{"compound": "PbSiPAs", "space_group": "R3m", "method": "MACE-MPA-0+D3(BJ) (machine-learned potential)", "remark": "without LO-TO splitting", "highest optical phonon frequency at Γ [cm^-1]": 490}
{"compound": "WMo2ReS8", "space_group": "Imm2, orthorhombic", "method": "GFN1-xTB (tight binding)", "remark": "doubtful: it relaxed to a cell whose proportions differ from the given one's by over 8%", "calculated E_gap [eV]": 0.00}
{"compound": "Cs2AuCuO2", "space_group": "C2/m, monoclinic", "method": "MACE-MPA-0 (machine-learned potential)", "Hill shear modulus [GPa]": 5.73, "E_Hill [GPa]": 15.59, "Poisson's ratio from the Hill-averaged bulk and shear moduli": 0.359, "longitudinal sound speed in the polycrystalline material [km s⁻¹]": 2.217, "shear sound speed (polycrystalline) [km s⁻¹]": 1.039, "Debye temperature derived from elastic moduli [K]": 113.2}
{"compound": "Ga3Al3AsP5", "space_group": "P1, triclinic", "system": "at 1 GPa", "method": "PBE", "calculated minimum vertical band gap [eV]": 1.633}
{"compound": "Ge2SiC", "space_group": "P-4m2, tetragonal", "system": "+2% biaxial strain in the (001) plane, other dimensions held", "method": "PBE", "DOS within ~0.2 eV of E_F [states/eV per atom]": 0.067, "elastic strain energy [meV atom⁻¹]": 9.338, "mean in-plane normal stress in the tension-positive convention [GPa]": 4.273}
{"compound": "Na3TaNb2O9", "space_group": "P-3m1", "system": "+3% biaxial strain in the (0001) plane, other dimensions held", "method": "HSE06@PBE", "calculated E_gap [eV]": 3.47}
{"compound": "ScSbSe2Te", "space_group": "R3m", "method": "r2SCAN+rVV10", "m_e* [m_0]": 1.30}
{"compound": "ordered W0.25Mo0.75Se1.75Te0.25", "space_group": "P3m1, trigonal", "method": "vdW-DF2", "remark": "doubtful: it includes the strain energy of another functional's geometry", "formation energy [eV atom⁻¹]": -0.29}
{"compound": "ZrCoGe2", "space_group": "Pmc2_1, orthorhombic", "method": "PBEsol", "net spin moment [μ_B/atom]": 0.03}
{"compound": "KLaGeO4", "space_group": "P4/nmm, tetragonal", "method": "MACE-MPA-0 (machine-learned potential)", "remark": "without LO-TO splitting", "highest optical phonon frequency at Γ [cm^-1]": 743}
{"compound": "Sr2PbTiO6", "space_group": "P4/mmm, tetragonal", "method": "PBEsol", "remark": "without LO-TO splitting", "highest optical phonon frequency at Γ [cm^-1]": 768}
{"compound": "TaNb2W3C5", "space_group": "Cm", "system": "-2% biaxial strain in the (010) plane", "method": "PBEsol", "cell volume per atom [A^3/atom]": 11.1}
{"compound": "Co2Cu", "space_group": "I4/mcm, tetragonal", "method": "PET-OMat-S (machine-learned potential)", "formation energy [eV atom⁻¹]": 0.41}
{"compound": "Sn3WO8", "space_group": "P2, monoclinic", "method": "PBE", "calculated minimum vertical band gap [eV]": 1.111}
{"compound": "PtS", "space_group": "P4_2/mmc, tetragonal", "system": "-1.5% biaxial strain in the (100) plane", "method": "rev-vdW-DF2", "cell volume per atom [A^3/atom]": 18.5, "experiment": "unstrained PtS (P42/mmc): volume 18.36 Å³/atom (diffraction)"}
{"compound": "trigonal Se", "method": "AM05", "remark": "without LO-TO splitting", "highest optical phonon frequency at Γ [cm^-1]": 212, "experiment": "highest zone-centre phonon 29.5 meV (trigonal, A1 mode, Raman)"}